Calculations on the magnesium zinc oxide Mg<sub>3</sub>ZnO<sub>4</sub> in C2/m (shear strain of +6.75% between the [100] and [010] directions) with GGA-PBEsol (remark: doubtful) yield a m<sub>h</sub>* (harmonic average over directions) of 1.242 m_0.
With GGA-PBEsol, we obtain for intermetallic BaY<sub>2</sub>Zr in P-6m2 a lowest zone-center optical phonon frequency (negative if imaginary) of 19.76 cm⁻¹.
With PET-MAD-S 1.6+D3(BJ) (machine-learned potential), we obtain for the indium aluminum antimonide InAlSb<sub>2</sub> in I-42d (+3% equibiaxial strain in (001)) a lowest zone-center optical phonon frequency (negative if imaginary) of 47.40 cm⁻¹.
Calculations on InGaPSb in R3m (+0.75% biaxial strain in the (0001) plane) with MACE-MPA-0 (machine-learned potential) yield a lowest zone-center optical phonon frequency (negative if imaginary) of 47.64 cm⁻¹.
With GGA-PBEsol, we obtain for intermetallic Ti<sub>9</sub>Nb in P-6m2 (+3% strain along the [0001] axis, no transverse cell relaxation) a D(E) averaged from about 0.2 eV below to about 0.2 eV above E<sub>F</sub> of 1.272 states/eV per atom, a strain energy E<sub>s</sub> of 7.894 meV/atom and a uniaxial stress (+ tensile, − compressive) of 5.912 GPa.
With WC, we obtain for Ga<sub>2</sub>TeSe in Fmmm (+0.5% equibiaxial strain in (001)) (remark: doubtful: the gap is so narrow that the bands may be crossed or inverted) a calculated bandgap of 0.1 eV. Experimentally, GaTe0.5Se0.5 (alloy, monoclinic, C2/m) has a band gap of 1.8 eV (nanostructure, photoluminescence).
Calculations on Mg<sub>2</sub>ZrGeO<sub>6</sub> in R3 with GGA-PBE yield a CBM effective mass of 0.54 m_0.
With PBE+U, we obtain for the strontium vanadium fluoride SrV<sub>2</sub>F<sub>10</sub> in C2 a magnetic moment per atom of 0.0 Bohr magnetons per atom.
Calculations on the indium aluminum nitride InAl<sub>2</sub>N<sub>3</sub> in P-3m1 with PBE+D3(BJ) yield an a of 3.495 Å, a cell parameter along the c axis of 13.30 Å, a volumetric mass density of 4.974 g/cc and an average distance from each atom to its closest neighbor of 1.994 Å.
Calculations on Cu2GaAlO4 in P-3m1 (+1.2% biaxial strain in the (10-10) plane) with GGA-PBEsol yield a strain energy E<sub>s</sub> of 4.015 meV/atom and an average in-plane stress (tensile positive) of 5.029 GPa.
Calculations on PtCoOSe in R3m with GGA-PBEsol yield an a of 3.067 Å, a cell parameter along the c axis of 19.84 Å, a volumetric mass density of 10.76 g/cc, an average distance from each atom to its closest neighbor of 2.047 Å, a shortest Pt–neighbor distance in the first coordination shell of 1.977 Å and a maximum distance from Pt to its first-shell neighbors of 1.977 Å.
With GGA-PBEsol, we obtain for In<sub>2</sub>Ga<sub>2</sub>PAs<sub>3</sub> in Cm an atomic volume of 25 Å³/atom.
Calculations on BaSrTi2S6 in P4/mmm with GGA-PBEsol (remark: doubtful: it includes the strain energy of another functional's geometry) yield an E<sub>form</sub> of -1.6 eV/atom.
Calculations on AlGaB<sub>2</sub>P<sub>4</sub> in P-42m with GGA-PBEsol yield an a of 4.905 Å, a cell parameter along the c axis of 5.182 Å, a volumetric mass density of 3.226 g/cc and an average distance from each atom to its closest neighbor of 2.106 Å.
Calculations on SrHfSb6 in Cm with GGA-PBE yield an E<sub>form</sub> of -0.2 eV/atom.
Calculations on the hafnium niobium nitride HfNb<sub>3</sub>N<sub>4</sub> in Imm2 (+3% equibiaxial strain in (100)) with GGA-PBE yield an atomic volume of 11 Å³/atom.